## trigonal ZnCdCaSb2 in #156, (0001)-plane biaxial strain: -1%
SevenNet-0 (machine-learned potential) results
cell volume per atom: 28.0 Å^3/atom

## CuAlCl4 in P2/m
PET-OMat-S+D3(BJ) (machine-learned potential) results
cell volume per atom: 20.5 Å^3/atom
experiment: CuAlCl4 (Pna21): volume = 25.06 Å³/atom (293 K, diffraction)

## cubic Ga2PdLi in #225, (001)-plane biaxial strain: +0.8%
AM05 results
cell volume per atom: 14.2 Å^3/atom
experiment: unstrained Ga2PdLi (Fm-3m): volume = 13.87 Å³/atom (diffraction)

## trigonal CuAg2Co3 in #156, (0001)-plane biaxial strain: -1.6%
MACE-MPA-0 (machine-learned potential) results
cell volume per atom: 13.4 Å^3/atom

## InGaP2 in P3m1, at 6 GPa
GFN1-xTB (tight binding) results
cell volume per atom: 22.5 Å^3/atom

## Tb3Co5Si in Imma
DFT (PBE) results
cell volume per atom: 16.3 Å^3/atom

## trigonal Al3Pt2 in #164, under 8 GPa
DFT (PBE) results
cell volume per atom: 15.5 Å^3/atom

## trigonal ZnPbS2 in #156
rev-vdW-DF2 results
cell volume per atom: 26.0 Å^3/atom

## triclinic Na4TeO5 in #2
PET-OMat-S+D3(BJ) (machine-learned potential) results
cell volume per atom: 12.2 Å^3/atom
experiment: volume = 11.88 Å³/atom (diffraction)

## trigonal GaInSc2O6 in #164, uniaxially strained by -0.75% along [0001]
DFT (PBE) results
cell volume per atom: 12.6 Å^3/atom

## monoclinic VTiO4 in #7
DFT (PBE) results
cell volume per atom: 10.4 Å^3/atom

## BaSrSn2S6 in Imm2
DFT (r2SCAN) results
cell volume per atom: 24.9 Å^3/atom